Calculated properties

| Crystal | Symmetry | System | Functional | Remark | Result | experimental value |
|---|---|---|---|---|---|---|
| TaSiC2 | R3m | at the lattice parameters of TiSiC2 | PET-OMat-S (machine-learned potential) | - | shear modulus (Hill average) 82.77 GPa; Young's modulus (Hill average) 221.3 GPa; elastic constant C11 369.6 GPa; elastic constant C12 137.5 GPa; elastic constant C13 147.1 GPa; elastic constant C33 435.5 GPa | - |
| ZnHgBr4 | - | sheet | SCAN | - | computed band gap 2.2 eV | - |
| NbMo3N4 | P2/m | -1.5% uniaxial strain along [001] | PET-OMat-S (machine-learned potential) | - | volume 10 Å³ per atom | - |
| RbSbO2 | C2/c | at the lattice parameters of CsSbO2 | HSE06@PBE | - | computed smallest direct gap 3.296 eV | - |
| Al4Ir2Ru2Mo | P3m1 | uniaxial [0001] strain of +1.5% | r²SCAN | - | lattice constant a 4.062 Å; lattice constant c 10.64 Å; density 8.635 g/cm³; mean distance to the nearest neighbour 2.490 Å; shortest distance from Mo to its first shell of neighbours 2.491 Å; longest distance from Mo to its first shell of neighbours 2.686 Å | - |
| B2NP | Amm2 | P = 1 GPa | r2SCAN+D3(BJ) | - | lattice constant a 6.846 Å; lattice constant b 2.826 Å; lattice constant c 15.04 Å; density 2.280 g/cm³; mean distance to the nearest neighbour 1.576 Å; shortest distance from N to its first shell of neighbours 1.411 Å | - |
| sinoite (Si2N2O) | - | (001) plane strained biaxially by -2% | HSE06@PBE | - | computed smallest direct gap 6.837 eV | - |
| TaSbS5 | I4mm | - | r²SCAN | - | energy of formation -0.2 eV per atom | - |
| Na2MgSe2 | Ibam | +2.4% uniaxial strain along [001] | PBEsol+D3(BJ) | - | mean electron mass 0.21 electron masses | - |
| Al8P3As5 | Amm2 | - | PET-OMat-S (machine-learned potential) | without LO-TO splitting | top optical phonon 415 cm⁻¹ | - |
| rock-salt SnSb | - | uniaxial [001] strain of +1% | WC | - | density of states within about 0.2 eV of the Fermi level 0.474 states/eV per atom; mean Fermi velocity 13.12 10⁵ m/s | - |
| MoWRe2O12 | P4mm | - | PBEsol | doubtful | mean distance to the nearest neighbour 1.870 Å | - |
| Ti2ZrHfSi4 | Pm | - | PBEsol | - | lattice constant a 5.119 Å; lattice constant b 3.697 Å; lattice constant c 6.703 Å; density 6.254 g/cm³; mean distance to the nearest neighbour 2.522 Å; β of the conventional cell 90.10 ° | - |
| WTi4C5 | R-3m | - | GFN1-xTB (tight binding) | - | volume 10 Å³ per atom | - |
| Na2HCl | R-3m | -2.4% biaxial strain in the (0001) plane, other dimensions held | PBE0@PBE | - | computed smallest direct gap 6.077 eV | - |
| CuPt-type AlInP2 | - | (0001) plane strained biaxially by -3.6% | HSE06@PBE | - | computed band gap 1.6 eV | Al0.5In0.5P (alloy, F-43m): smallest direct gap 2.69 eV (film, 5 K) |